DFT-HSE06 gives Ru2TiSn (space group I4/mmm) a computed least direct gap of 1.03 eV.
Boltzmann equation in r²SCAN predicts that BeB2O4 (space group R-3) (temperature: 300) has a mean lattice thermal conductivity at 300 K by the Boltzmann equation in r2SCAN of 97.14 W/(m K), a lattice thermal conductivity in its worst direction at 300 K by the Boltzmann equation in r2SCAN of 81.20 W/(m K), a ratio of the best direction's lattice thermal conductivity to the worst's at 300 K by the Boltzmann equation in r2SCAN of 1.59, a mean width of the phonons, as a share of their frequency, at 300 K by the Boltzmann equation in r2SCAN of 0.22 % and a share of the lattice thermal conductivity that is tunnelling between modes at 300 K by the Boltzmann equation in r2SCAN of 1.15 %.
vdW-DF3-opt2 gives Ti2C (space group R-3m) a formation energy of -0.69 eV/atom.
r²SCAN, with independent particles predicts that Re2C (space group P63/mmc, No. 194) has a film's extinction coefficient k at 365 nm of 2.46 and a film's refractive index n at 365 nm of 4.24.
DFT-r2SCAN predicts that Cs3SrBiZrTe3 (space group P21, No. 4) has a shear modulus of 5 GPa and a Young's modulus of 14 GPa.
DFT-r2SCAN predicts that CuBe4 (space group I4/m, No. 87) (spin-orbit: if heavy) has a phonon-limited resistivity at 300 K along the best direction in r2SCAN, with any correction for spin-orbit coupling of 6.65 μΩ cm, a ratio of the highest to the lowest resistivity by direction in r2SCAN, with any correction for spin-orbit coupling of 1.12, a phonon-limited resistivity at 77 K by Ziman's formula in r2SCAN, with any correction for spin-orbit coupling of 0.49 μΩ cm, a rise of the phonon-limited resistivity with temperature at 300 K in r2SCAN, with any correction for spin-orbit coupling of 0.478 % per K, a Drude lifetime of the electrons at 300 K in r2SCAN, with any correction for spin-orbit coupling of 12.3 fs and a plasma energy in r2SCAN, with any correction for spin-orbit coupling of 7.46 eV.
an optimally tuned hybrid (PBE-based, with a spin-orbit correction) predicts that PbGa2O5 (space group P21/c, No. 14) has a computed excess of the least direct gap over the band gap, by the optimally tuned hybrid of 0.01 eV.
DFT-r2SCAN predicts that Y4CN (space group Imma, No. 74) has a formation energy of -0.82 eV/atom.
r²SCAN+U predicts that ErNiO3 (space group P21/c) has a volume of 10.4 Å³/atom. In the lab, ErNiO3 (P21/c) shows a volume of 10.52 Å³/atom (diffraction).
DFT-r2SCAN gives TaW2GeSi5 (201) (space group C2, No. 5) a surface energy of 1.76 J/m2.
DFT-r2SCAN gives Pb4Sn2SbAsO13 (space group C2, No. 5) (temperature: 300) a lattice thermal conductivity in its best direction at 300 K by the Boltzmann equation in r2SCAN of 1.47 W/(m K), a mean lattice thermal conductivity with one isotope of each element at 300 K by the Boltzmann equation in r2SCAN of 1.33 W/(m K), a share of the heat-carrying phonons' scattering that is by four-phonon collisions at 300 K by the Boltzmann equation in r2SCAN of 19.8 %, a free path beyond which half of the heat is carried at 300 K by the Boltzmann equation in r2SCAN of 2.6 nm, a lattice thermal conductivity along a at 300 K by the Boltzmann equation in r2SCAN of 1.35 W/(m K) and a lattice thermal conductivity along b at 300 K by the Boltzmann equation in r2SCAN of 1.23 W/(m K).
DFT-r2SCAN gives Fe5O8 (space group P4332, No. 212) a formation energy of -1.59 eV/atom.
r²SCAN+rVV10 predicts that CdGaAsS (space group R3m, No. 160) has a density of 5.08 g/cm³, an energy above competing phases of 11 meV/atom and a cohesive energy of 3.23 eV/atom.
r²SCAN+rVV10 predicts that HgMo3Se6 (space group P-3m1, No. 164) has a formation energy of -0.67 eV/atom.
r²SCAN+rVV10 predicts that InIrS3 (space group R-3, No. 148) (temperature: 300) has a lattice thermal conductivity along c at 300 K by the Boltzmann equation in r2SCAN of 5.94 W/(m K).
DFT-r2SCAN predicts that Li4Mg2GaAl (space group P-4m2, No. 115) has a formation energy of -0.18 eV/atom.
r²SCAN+rVV10 predicts that MgHg2CdS4 (space group I-42m, No. 121) has a volume of 24.6 Å³/atom.
r²SCAN+rVV10 predicts that Li2HgSiSe4 (space group I-42m, No. 121) has a formation energy of -0.83 eV/atom.
DFT-PBEsol gives Sc3B3N (space group R-3m, No. 166) a formation energy of -1.16 eV/atom.
r²SCAN with the coupling to phonons predicts that Ti2InC MAX phase has a Sommerfeld coefficient γ in r2SCAN of 2.97 mJ/(mol K²).
HSE06+D3 predicts that caesium sulfide (Cs2S) (space group Fm-3m, No. 225) has a computed band gap of 3.04 eV.
DFT-r2SCAN predicts that Nb3C2N (10-12) (space group P63/mmc, No. 194) has a surface energy of 2.16 J/m2.
Boltzmann equation in r²SCAN predicts that NaLuMg6S8 (space group P-3m1) (temperature: 300) has a mean lattice thermal conductivity at 300 K by the Boltzmann equation in r2SCAN of 8.73 W/(m K), a lattice thermal conductivity in r2SCAN at 300 K in the worst direction of 2.00 W/(m K), a ratio of the lattice thermal conductivity in r2SCAN at 300 K in the best direction to that in the worst of 6, a mean width of the phonons, as a share of their frequency, in r2SCAN at 300 K of 1.1 % and a share of the lattice thermal conductivity that is tunnelling between modes at 300 K by the Boltzmann equation in r2SCAN of 2.29 %.
DFT-HSE06 gives neodymium heptatantalate (NdTa7O19) (space group P1, No. 1) (remark: 4f levels left out) a computed band gap of 3.91 eV.
DFT-r2SCAN predicts that Cs2PbSi (space group I-4c2) has a shear modulus of 6 GPa and a Young's modulus of 15 GPa.
r²SCAN+rVV10 predicts that PbSnGe2Te4 (space group Cm, No. 8) has a formation energy of -0.19 eV/atom.
DFT-r2SCAN predicts that HfTi3OsIr3Sb4 (space group R3m, No. 160) has a resistivity at 300 K of a square wire 8 nm wide in r2SCAN of 97.3 μΩ cm.
DFT-r2SCAN predicts that LuScNi4B4C2 (113) (space group P4/mmm, No. 123) (spin polarisation off) has a surface energy of 2.00 J/m2.
r²SCAN+rVV10 predicts that Hg2SiTe4 (space group I-4, No. 82) has a density of 6.96 g/cm³, an energy above competing phases of -20 meV/atom and a cohesive energy of 2.48 eV/atom.
SCAN predicts that layered perovskite Sr2VO4 has a volume of 12.9 Å³/atom. In experiments on it, the volume is 13.22 Å³/atom (diffraction).
DFT-HSE06 predicts that InV3O9 (space group P21/m, No. 11) (temperature: 300) has a lattice thermal conductivity along c at 300 K by the Boltzmann equation in HSE06 of 3.20 W/(m K).
DFT-PBEsol predicts that Y4ZrRuRhN (space group C2, No. 5) has a phonon-limited resistivity at 300 K along the best direction of 125.63 μΩ cm, a ratio of the highest to the lowest resistivity by direction of 2.16, a phonon-limited resistivity at 77 K by Ziman's formula of 28.81 μΩ cm, a rise of the phonon-limited resistivity with temperature at 300 K of 0.358 % per K, a Drude lifetime of the electrons at 300 K of 8.9 fs and a plasma energy in PBEsol of 1.83 eV.